NaLaTi2O6 (space group P4/mmm) by r2SCAN meta-GGA => cell parameter a 3.866 Å, c-axis length 7.827 Å, density 5.019 g/cm3, average nearest-neighbor distance ⟨d_NN⟩ 2.084 Å, minimum first-shell distance around Na 2.734 Å, distance from sodium to the furthest atom in its first coordination sphere 2.842 Å
Ti8CoZn3 (space group P4/mmm), +4.5% shear strain between [110] and [001] by r2SCAN meta-GGA => magnetic moment 0.04 Bohr magnetons per atom
Ti2ZrSe2Te4 (space group P3m1, no. 156), (0001)-plane biaxial strain: +1.6% by r2SCAN+rVV10 => cell parameter a 3.783 Å, c-axis length 20.60 Å, density 5.564 g/cm3, average nearest-neighbor distance ⟨d_NN⟩ 2.781 Å, minimum first-shell distance around Ti 2.659 Å, distance from titanium to the furthest atom in its first coordination sphere 2.802 Å
Pt7Ge2Si2 (space group P3m1, no. 156) by DFT (PBEsol) => cell volume per atom 16.2 Å3/atom
Ni6FeCo5 (space group Immm, no. 71) by MACE-MPA-0 (machine-learned potential) => cell volume per atom 11.2 Å3/atom
S (space group Cmcm, no. 63), under an applied pressure of 6 GPa by HSEsol => calculated direct band gap 1.417 eV
LaAuGa6 (space group P4/mmm) by PET-OMAD-S (machine-learned potential) => elastic constant C44 32.57 GPa, ν (Hill average) 0.400
BaNiPb3 (space group I4mm) by HSE06 hybrid DFT => wavenumber of the lowest-lying optical phonon at the Brillouin zone centre (negative if imaginary) 54.43 1/cm
Mg2RuCu (space group P4/mmm), +1% biaxial strain in the (110) plane by HSE06 hybrid DFT => cell volume per atom 15.1 Å3/atom
CaCuO2 (space group Cmmm, no. 65), (010)-plane biaxial strain: +3% by HSE06 hybrid DFT => cell volume per atom 12.4 Å3/atom
AuAgPdSn (space group Ama2) by r2SCAN+rVV10 => density of states N(E) averaged over approximately E_F ± 0.2 eV 0.371 states/eV per atom
GaAlBP3 (space group Imm2) by HSE06 hybrid DFT => calculated band gap 1.54 eV
NbCu2 (space group P6/mmm, no. 191) by BLYP => calculated band gap 0.00 eV
SiSSe (space group I-4m2, no. 119) by DFT-LDA => enthalpy of formation -0.50 eV atom⁻¹
MnPdSb4 (space group P2/m, no. 10), parallel magnetic moments by DFT (PBEsol) => cell parameter a 5.807 Å, cell parameter along the b axis 3.339 Å, c-axis length 6.628 Å, density 8.377 g/cm3, average nearest-neighbor distance ⟨d_NN⟩ 2.581 Å
BaLuAgS3 (space group Cmcm, no. 63), (001)-plane biaxial strain: +0.5% by r2SCAN meta-GGA => harmonic mean of the directional hole effective masses 0.611 mₑ, energy difference ΔE with respect to the unstrained lattice 0.352 meV per atom, average in-plane stress (tensile positive) 0.610 GPa
Hf2OsAl3 (space group P6_3/mmc, no. 194) by r2SCAN meta-GGA => elastic constant C33 320.6 GPa, elastic constant C44 125.0 GPa, ν (Hill average) 0.237, longitudinal acoustic velocity (polycrystalline average) 5.423 km/s, polycrystalline transverse sound velocity 3.185 km/s, Debye temperature from elastic constants 411.5 K
Ta4IrZn3 (space group Pmmm) by optB88-vdW (remark: doubtful: it includes the strain energy of another functional's geometry) => enthalpy of formation -0.18 eV atom⁻¹
CaIn (space group Pm-3m) by DFT-LDA => elastic constant C44 43.84 GPa, ν (Hill average) 0.272
RbTlZn2As2 (space group P-3m1, no. 164) by PET-OMat-S (machine-learned potential) => elastic constant C44 14.27 GPa, ν (Hill average) 0.221, longitudinal acoustic velocity (polycrystalline average) 3.348 km/s, polycrystalline transverse sound velocity 2.004 km/s, Debye temperature from elastic constants 217.4 K
SrCu2GeS4 (space group I-42m, no. 121), at the lattice parameters of CaCu2GeS4 by PBEsol+D3(BJ) => calculated direct band gap 1.500 eV
stannite-type Cu2HgSnS4, uniaxial strain ∥ [100]: -3% by r2SCAN meta-GGA => c-axis length 11.06 Å, density 5.622 g/cm3, average nearest-neighbor distance ⟨d_NN⟩ 2.352 Å, minimum first-shell distance around Cu 2.302 Å, distance from copper to the furthest atom in its first coordination sphere 2.304 Å, mean lateral strain ε_lat 1.236 %; vs experiment: unstrained Cu2HgSnS4 (I-42m): a = 5.582, c = 10.893 Å (powder XRD); unstrained Cu2HgSnS4 (stannite, I-42m): density = 5.646 g/cm³ (300 K, X-ray)
Si2Te3 (space group P-31m, no. 162) by r2SCAN+rVV10 => density of states N(E) averaged over approximately E_F ± 0.2 eV 0.353 states/eV per atom
In2Se (space group P63/mmc), at 4 GPa by DFT (PBEsol) => density of states N(E) averaged over approximately E_F ± 0.2 eV 0.415 states/eV per atom, ΔH relative to Pnnm -58.73 meV per atom